VTiCr2N4 (Cm), at the lattice parameters of Cr2TiNbN4
functional: PBEsol
net magnetic moment μ: 0.00 Bohr magnetons per atom

Si2CO6 (C2), +0.5% (001) biaxial strain
functional: LDA
theoretical E_g^dir: 6.231 eV

VNbMoMn (P42/mmc), on the lattice of VWMoMn
functional: rVV10
N(E) within ~0.2 eV of E_F: 0.667 states/eV per atom
maximum atom-resolved spin moment: 0.000 Bohr magnetons

Si7C (Pm), 5 GPa
functional: PBEsol
atomic volume: 16.5 A^3/atom

InNiPd2 (P4/mmm)
functional: MACE-MPA-0 (machine-learned potential)
G_H: 52.70 GPa
VRH-averaged elastic modulus E: 139.1 GPa
elastic stiffness constant C11: 178.4 GPa
elastic stiffness constant C12: 100.2 GPa
elastic stiffness constant C13: 109.6 GPa
elastic stiffness constant C33: 164.2 GPa

GeCl2F2 (Fdd2)
functional: DD-r2SCANH
theoretical bandgap energy: 8.88 eV

Pd3MoSi5 (P3m1)
functional: PBEsol
atomic volume: 15.9 A^3/atom

In2Ga2SeTe3 (R3m), -1.2% biaxial strain in the (0001) plane
functional: r²SCAN
out-of-plane strain ε_⊥ for the (0001) orientation: 0.970 %

Hf2Y4As5P (Cm), -2.4% axial strain in the [010] direction
functional: r²SCAN
longest Y bond length in the first coordination shell: 2.895 Å
mean ε_trans: 0.626 %

cubic perovskite SrNbO3 (Pm-3m), +1% biaxial strain in the (001) plane
functional: MACE-MPA-0 (machine-learned potential)
atomic volume: 13.8 A^3/atom
experiment: unstrained SrNbO3 (Pnma): volume = 13.07 Å³/atom (diffraction)

Sn2Pb3MgS6 (P3m1)
functional: PET-OMat-S (machine-learned potential)
bulk elastic modulus: 54 GPa

YTaO4 (P-4m2), at 10 GPa
functional: r²SCAN
atomic volume: 10.9 A^3/atom
experiment: YTaO4 (P2/c) at ambient pressure: volume = 12.25 Å³/atom (diffraction)

GaSeS (P-1)
functional: LDA
remark: doubtful: it includes the strain energy of another functional's geometry
formation energy: -0.48 eV per atom

Hf2La2O7 (C2/m)
functional: PBEsol
remark: doubtful
hole eff. mass (directional harmonic avg.): 1.686 m₀

AlMo4W2Ti (R3m), R3m configuration, 75% heteroatomic pairs
functional: r²SCAN
density: 10.99 g/cm3
average nearest-neighbour interatomic distance: 2.693 Å
lattice constant a: 4.464 Å
c-axis lattice parameter: 43.40 Å

Be2F3I (Cm), +0.5% axial strain in the [010] direction
functional: r2SCAN+D3(BJ)
energy relative to the unstrained structure: 0.109 meV/atom
uniaxial stress σ (positive in tension): 0.559 GPa